Computed values

At the HLE17 level, YTaN2O in C2/m shows a hole mass (harmonic mean over directions) of 0.363 m_e.
At the PBEsol level, ordered MgCu2Si0.5Ge0.5S3Se in Cm (at a pressure of 15 GPa) shows a hole mass (harmonic mean over directions) of 0.530 m_e.
At the r2SCAN level, NiAs-type beryllium selenide (at a pressure of 4 GPa) shows a hole mass (harmonic mean over directions) of 0.396 m_e.
According to HSE06, GeO5Sc2 in C2/c (uniaxial strain ε = -1% along [010]) (remark: doubtful) has a hole mass (harmonic mean over directions) of 2.789 m_e.
According to PBEsol, ordered In0.4Ga0.6P0.8As0.2 in R3m (remark: doubtful: the gap is so narrow that the bands may be inverted) has a hole mass (harmonic mean over directions) of 0.140 m_e.
According to PBEsol, CaAl2S4 in I422 (-0.8% uniaxial strain along [100]) (remark: doubtful) has a hole mass (harmonic mean over directions) of 1.080 m_e.
According to r2SCAN+D3(BJ), AlGaSe2 in Cm (on the lattice of AlGaTe2) has a hole mass (harmonic mean over directions) of 0.725 m_e.
At the rVV10 level, alpha-KrF2 in I4/mmm (at 2 GPa) (remark: doubtful) shows a hole mass (harmonic mean over directions) of 2.406 m_e.
According to r2SCAN, strontium zinc oxide (Sr4ZnO5) in I4 (remark: doubtful) has a hole mass (harmonic mean over directions) of 1.661 m_e.
At the LDA level, selenium monosulfide in C2 shows a hole mass (harmonic mean over directions) of 0.874 m_e.
According to rev-vdW-DF2, 3R-tungsten disulfide ([1-100], [11-20] shear strain component = +4.5%) has a hole mass (harmonic mean over directions) of 0.676 m_e, an energy relative to the unstrained cell of 10.69 meV/atom and a shear stress of 4.220 GPa. As measured, WS2 (single layer, P63/mmc) has a hole mass of 0.4 m_e (monolayer, film, 110 K, ARPES).
At the PBEsol+U level, scandium uranium oxide (Sc6UO12) in R-3 (remark: doubtful) shows a hole mass (harmonic mean over directions) of 2.558 m_e.
At the vdW-DF-cx level, C6H22Br4N2Sn in P-1 (at a pressure of 3 GPa) shows a hole mass (harmonic mean over directions) of 2.186 m_e.
At the TASK level, C12H12N2Te2 in P-1 shows a hole mass (harmonic mean over directions) of 1.377 m_e.
At the LDA level, BaSrSe2O8 in P-3m1 (remark: doubtful) shows a hole mass (harmonic mean over directions) of 2.205 m_e.
At the SCAN+rVV10 level, zirconium molybdate in P-3m1 (at a pressure of 4.5 GPa) shows a hole mass (harmonic mean over directions) of 2.320 m_e.
According to r2SCAN, nickel platinum oxide (NiPt3O8) in P-3m1 ((0001) plane strained biaxially by +1.5%) has a hole mass (harmonic mean over directions) of 2.483 m_e.
At the OFR2 level, cesium hexafluorotantalate in R-3m (remark: doubtful) shows a hole mass (harmonic mean over directions) of 5.839 m_e.
At the HSE06+D3 level, CAsF5N2OTe2 in P21/c (remark: doubtful) shows a hole mass (harmonic mean over directions) of 3.779 m_e.
At the PBEsol level, calcium scandium oxide (Ca3Sc4O9) in R3 (remark: doubtful) shows a hole mass (harmonic mean over directions) of 1.269 m_e.
According to PBEsol, BeMg3S2Se2 in R3m has a hole mass (harmonic mean over directions) of 0.619 m_e, a shear modulus (Hill average) of 19.10 GPa, a Young's modulus (Hill average) of 51.64 GPa, an elastic constant C11 of 87.22 GPa and an elastic constant C12 of 41.85 GPa.
At the HSE06 level, zinc aluminate spinel (uniaxial strain ε = +0.5% along [110]) (remark: doubtful) shows a hole mass (harmonic mean over directions) of 0.927 m_e.
According to HSE06, β-yttrium disilicate in C2/m (at a pressure of 3 GPa) (remark: doubtful) has a hole mass (harmonic mean over directions) of 2.352 m_e.
According to r2SCAN+rVV10, YOBr in R-3m (on the lattice of YOCl) has a hole mass (harmonic mean over directions) of 1.008 m_e.
According to PBEsol, B3 beryllium telluride ((111) plane strained biaxially by -0.8%) has a hole mass (harmonic mean over directions) of 0.277 m_e, an energy relative to the unstrained cell of 1.284 meV/atom and a mean in-plane stress, positive in tension of -1.183 GPa.
According to PBEsol, strontium lutetium bismuth oxide (Sr2LuBiO6) in C2/m (remark: doubtful) has a hole mass (harmonic mean over directions) of 1.315 m_e.
At the PBEsol level, ordered Al0.8Ga0.2N in I-4m2 (remark: doubtful) shows a hole mass (harmonic mean over directions) of 0.689 m_e.
According to rMS-RPBEl, InTeBr in C2/m has a hole mass (harmonic mean over directions) of 0.735 m_e.
According to PBEsol, zircon-type lutetium orthovanadate ((001) plane strained biaxially by -3%) (remark: doubtful) has a hole mass (harmonic mean over directions) of 6.608 m_e.
According to LDA, zirconium tin sulfide (Zr4SnS10) in C2/m has a hole mass (harmonic mean over directions) of 0.847 m_e.
According to r2SCAN, yttrium scandium oxide (YScO4) in Cm (biaxially strained by +1% in the (001) plane, cell otherwise fixed) has a hole mass (harmonic mean over directions) of 1.951 m_e, an energy relative to the unstrained cell of 2.504 meV/atom and a mean in-plane stress, positive in tension of 3.861 GPa.
At the LDA level, CO2 in P42/mnm (at 1.5 GPa) (remark: doubtful) shows a hole mass (harmonic mean over directions) of 2.315 m_e.